Simulation summary

Compound & Symmetry & Method & Remark & Mean atomic volume [A^3/atom] & experiment \\
\hline
ScYAsBi & R3m & PET-OMat-S (machine-learned potential) & - & 25.9 & - \\
LiIn₂BiSeS & Imm2, no. 44 & DFT-r2SCAN & - & 28.7 & - \\
Zr₄Co₃NiBi₄ & P4̄3m, no. 215 & DFT-PBEsol & - & 19.4 & - \\
MnCo₄Ru & Amm2, no. 38 & DFT-PBEsol & doubtful & 10.6 & - \\
wurtz-stannite Ag2HgGeS4 & Pmn21 & MACE-MPA-0 (machine-learned potential) & - & 23.9 & - \\
ZrIBr₂ & Cmcm, no. 63 & SCAN+rVV10 & - & 33.6 & - \\
barium zincate & Pna2₁, no. 33 & DFT-PBEsol & - & 16.7 & BaZnO2 (P3121): volume 17.00 Å³/atom (diffraction) \\
CaCr₂O₆ & C2/m, no. 12 & PET-OMat-S (machine-learned potential) & - & 15.2 & - \\